formula, space group, system, theory, remark, result, measured
LuCo3B2, P6/mmm, -, HSE06+D3, -, net spin moment 0.17 μ_B/atom, -
half-Heusler ZrNiSn, F-43m, -, OFR2, -, unit-cell parameter a 6.090 Å, "a = 6.11 Å (half-Heusler, MgAgAs type)"
alpha-quartz-type gallium arsenate, No. 152, -, PBEsol, -, stiffness matrix element C33 90.4 GPa; stiffness matrix element C44 26.1 GPa; stiffness matrix element C66 14.8 GPa, "C33 = 103.5 GPa (single crystal, Brillouin spectroscopy), C44 = 30.7 GPa (single crystal, Brillouin spectroscopy), C66 = 19.1 GPa (by Brillouin spectroscopy, on a single crystal)"
B2 HfRh, -, -, r2SCANh, -, formation energy -0.95 eV/atom, formation enthalpy = -191.6 kJ/mol (experimental value quoted from Topor and Kleppa)
skutterudite rhodium triarsenide, -, -, PBE+D3, -, formation energy -0.43 eV/atom, -
C40 chromium disilicide, -, -, revPBE+D3, -, unit-cell parameter a 4.317 Å; c 6.253 Å, "a = 4.428, c = 6.363 Å (hexagonal)"
monoclinic lanthanum phosphate, -, -, HSEsol, -, formation energy -3.27 eV/atom, "formation enthalpy = -1994 kJ/mol (powder, 298 K, oxide melt solution calorimetry)"
β-AgI, P63mc, -, r2SCAN-L, -, calculated band gap Eg 1.72 eV, band gap = 2.8 eV
RuO2, Pa-3, -, vdW-DF-cx, -, spin magnetic moment of Ru 0.00 Bohr magnetons, -
CsCl-type CsI, Pm-3m, -, PBE0, -, mean atomic volume 50.0 Å3/atom, volume = 47.62 Å³/atom (diffraction)
cubic cobalt triantimonide, No. 204, single point on the r2SCAN geometry, DD-r2SCANH, "without spin–orbit coupling, which may invert its bands", calculated band gap Eg 0.58 eV, band gap = 0.23 eV (skutterudite)
fcc copper, -, -, revTPSS, -, mean atomic volume 11.2 Å3/atom, volume = 11.58 Å³/atom (diffraction)
CuFeS2, I-42d, -, revPBE+D3, D3 may have made this false, longitudinal acoustic velocity (vL) 4.83 km/s; transverse elastic wave velocity 1.97 km/s; Debye temperature 257 K, "longitudinal speed of sound = 4.72 km/s (tetragonal chalcopyrite, ceramic, 300 K, ultrasonic 5 MHz transducer), transverse speed of sound = 2.536 km/s (tetragonal chalcopyrite, ceramic, 300 K, ultrasonic 5 MHz transducer), Debye temperature = 294 K (chalcopyrite)"
orthorhombic Pb2(VO)3(SeO3)5, No. 62, -, HSE06+D3, -, calculated band gap Eg 3.90 eV, Pb2(VO)3(SeO3)5 (orthorhombic): band gap = 3.14 eV
orthorhombic bismuth thiophosphate, No. 73, -, OFR2, -, mean atomic volume 23.7 Å3/atom, volume = 24.13 Å³/atom (diffraction)
rhombohedral gallium fluoride, -, -, r2SCAN+D4, -, calculated minimum direct band gap 6.32 eV, band gap = 9.8 eV
cubic yttrium gallium garnet, No. 230, -, PBE, -, bulk modulus B 154 GPa, "bulk modulus = 175 GPa (garnet, single crystal, from measured elastic constants, Brillouin scattering)"
cubic Cr23C6, No. 225, -, vdW-DF3-opt2, -, net spin moment 0.00 μ_B/atom, -
NaYTe4O10, P42/nbc, -, HSEsol, -, formation energy -1.63 eV/atom, -
TlSe-type thallium indium ditelluride, -, -, revTPSS, -, formation energy -0.37 eV/atom, -
Ni2TiAl, Fm-3m, -, rVV10, -, spin magnetic moment of Ni 0.00 Bohr magnetons, -
inverse spinel iron orthotitanate, No. 74, -, RPBE, -, spin magnetic moment of Fe 3.31 Bohr magnetons, "Fe2TiO4 (phase not stated): ordered moment = 4.2 μB (for Fe, 4.2 K)"
α-molybdenum trioxide, -, geometry: r2SCAN-rVV10, PBE0, it relaxed far from the starting structure, calculated minimum direct band gap 4.98 eV, "MoO3 (orthorhombic alpha-MoO3, Pnma): smallest direct gap = 3.2 eV (nanostructure, diffuse reflectance spectroscopy)"
rhombohedral antimony telluride, -, geometry: r2SCAN-rVV10, DD-RSH-CAM, "without spin–orbit coupling, which may invert its bands", calculated band gap Eg 0.30 eV, "band gap = 0.3 eV (tetradymite, 298 K)"
monoclinic KInS2, No. 15, -, revTPSS, -, unit-cell parameter a 11.102 Å; b-axis length 11.104 Å; c 15.186 Å; interaxial angle β 100.63 degrees, -
defect chalcopyrite HgIn2Te4, -, -, r2SCANh, -, calculated minimum direct band gap 1.44 eV, "band gap = 0.86 eV (defect chalcopyrite, 298 K, structure assignment uncertain)"
chalcopyrite CuAlS2, I-42d, on the r2SCAN structure, an optimally tuned hybrid with spin-orbit coupling, -, calculated minimum direct band gap 3.53 eV, "band gap = 3.49 eV (300 K, optical)"
orthorhombic cesium tetrachlorocuprate, No. 62, -, RPBE, -, mean atomic volume 40.0 Å3/atom, volume = 32.88 Å³/atom (diffraction)
YbAs, Fm-3m, -, OFR2, -, net spin moment 0.00 μ_B/atom, -
alpha-VIr, No. 65, -, vdW-DF-cx, -, spin magnetic moment of V 0.00 Bohr magnetons, -
Fe2As, P4/nmm, -, AM05, -, stiffness matrix element C33 349 GPa; stiffness matrix element C44 26.4 GPa; stiffness matrix element C66 77.1 GPa, -
orthorhombic palladium diselenide, -, -, B3LYP, it relaxed far from the starting structure, unit-cell parameter a 5.800 Å; b-axis length 5.954 Å; c 14.144 Å, "a = 5.741, b = 5.866, c = 7.691 Å (powder, on the paper's own axes)"